DFT results

C$_{2}$HfSi [P1], N atom occupying a C lattice site ($\mathrm{N_{C}}$) (site 6 of 8), 1 out of 16 | PBEsol | unit-cell edge length a 3.273 Å | b lattice parameter 5.744 Å | unit-cell parameter c 10.95 Å | ⟨d⟩ from the doped site to its 4 NNs 2.022 Å | per-atom volume change ΔV/V$_{0}$ -2.029 %
NbS$_{2}$Se$_{2}$W [P-6m2], As atom occupying a Se lattice site ($\mathrm{As_{Se}}$), with 12.5% arsenic | PBE+D3(BJ) | unit-cell edge length a 3.246 Å | unit-cell parameter c 12.50 Å | ⟨d⟩ from the doped site to its 3 NNs 2.651 Å | per-atom volume change ΔV/V$_{0}$ -0.718 %
tungsten disulphide (WS$_{2}$) [P6$_{3}$/mmc], Bi atom occupying a S lattice site ($\mathrm{Bi_{S}}$), 1 out of 16 | PBE+D3(BJ) | unit-cell edge length a 3.163 Å | unit-cell parameter c 12.54 Å | ⟨d⟩ from the doped site to its 3 NNs 2.874 Å | per-atom volume change ΔV/V$_{0}$ 3.910 %
CoNiV$_{6}$ [Pm-3] | PBEsol | unit-cell edge length a 4.596 Å | crystallographic density D$_{x}$ 7.238 g cm⁻³ | average distance from each atom to its closest neighbor 2.358 Å | mean interatomic distance between cobalt and its 12 nearest neighbouring atoms 2.567 Å
BrClN$_{2}$Ti$_{2}$ [Pmm2], S atom occupying a Br lattice site ($\mathrm{S_{Br}}$), 1 out of 4 | PBE+D3(BJ) | unit-cell edge length a 3.246 Å | b lattice parameter 3.940 Å | unit-cell parameter c 8.049 Å | ⟨d⟩ from the doped site to its 2 NNs 2.409 Å | per-atom volume change ΔV/V$_{0}$ -0.924 %
Mg2CdZnTe4 [P3m1], Al substituting for Cd, 1 in 4 | PBEsol | unit-cell edge length a 4.495 Å | unit-cell parameter c 14.66 Å | ⟨d⟩ from the doped site to its 4 NNs 2.681 Å | per-atom volume change ΔV/V$_{0}$ -0.459 %
SnGeO4 [Cmmm] | PBEsol | unit-cell edge length a 6.451 Å | b lattice parameter 6.562 Å | unit-cell parameter c 3.060 Å | crystallographic density D$_{x}$ 6.547 g cm⁻³ | average distance from each atom to its closest neighbor 1.929 Å | mean interatomic distance between germanium and its 6 nearest neighbouring atoms 1.924 Å
GePt$_{2}$SiZr$_{2}$ [R3m], Ag atom occupying a Pt lattice site ($\mathrm{Ag_{Pt}}$) (next to 1 Ge, 3 Si and 4 Zr), 1 out of 8 | PBE | unit-cell edge length a 4.371 Å | unit-cell parameter c 21.39 Å | ⟨d⟩ from the doped site to its 8 NNs 2.705 Å | per-atom volume change ΔV/V$_{0}$ 0.646 %
fcc metallic rhodium, substitutional Ag ($\mathrm{Ag_{Rh}}$), 1 out of 27 | PBEsol | unit-cell edge length a 3.790 Å | ⟨d⟩ from the doped site to its 12 NNs 2.713 Å | per-atom volume change ΔV/V$_{0}$ 0.789 %
ZnCdSe2 [R3m] | PBEsol | unit-cell edge length a 4.132 Å | unit-cell parameter c 20.45 Å
Co$_{2}$IrNi [P3m1], Fe atom occupying a Ni lattice site ($\mathrm{Fe_{Ni}}$) (next to 6 Co and 6 Ni), with 12.5% iron | PBEsol | unit-cell edge length a 2.586 Å | unit-cell parameter c 16.12 Å | ⟨d⟩ from the doped site to its 12 NNs 2.517 Å | per-atom volume change ΔV/V$_{0}$ 0.165 %
GeN$_{2}$OSi [P2$_{1}$], Ga atom occupying a Si lattice site ($\mathrm{Ga_{Si}}$), 1 out of 6 | PBEsol | unit-cell edge length a 5.412 Å | b lattice parameter 5.036 Å | unit-cell parameter c 5.438 Å | ⟨d⟩ from the doped site to its 4 NNs 1.873 Å | per-atom volume change ΔV/V$_{0}$ 2.475 %
C$_{6}$Si$_{5}$Ta [P3m1] | PBEsol | unit-cell edge length a 3.118 Å | unit-cell parameter c 15.63 Å
AlAs$_{3}$Ga$_{2}$ [P2$_{1}$] | r2SCAN | unit-cell edge length a 3.999 Å | b lattice parameter 6.589 Å | unit-cell parameter c 10.57 Å
calcium selenate (CaSeO$_{4}$) [I4$_{1}$/a] | r2SCAN | unit-cell edge length a 5.055 Å | unit-cell parameter c 11.63 Å; vs experiment: a = 5.054, c = 11.678 Å (single crystal, single-crystal X-ray diffraction)
AuCa$_{2}$N [Cmcm], Ti atom occupying a Ca lattice site ($\mathrm{Ti_{Ca}}$) (15-fold site), with 6.25% titanium | r2SCAN | unit-cell edge length a 3.486 Å | b lattice parameter 17.90 Å | unit-cell parameter c 4.924 Å | ⟨d⟩ from the doped site to its 2 NNs 1.849 Å | per-atom volume change ΔV/V$_{0}$ -2.387 %